First-principles data

| formula | symmetry | case | theory | calculated widest gap in the density of states around E_F [eV] | calculated electronic gap between occupied and empty levels [eV] | lab value |
|---|---|---|---|---|---|---|
| wolframite-type ScNbO4 | P2/c | Ir atom occupying a Sc lattice site (IrSc), 1 in 8 | RS-DDH | 3.334 | 3.334 | undoped ScNbO4 (monoclinic wolframite-type, P2/c): band gap = 4.8 eV (powder, UV-vis diffuse reflectance) |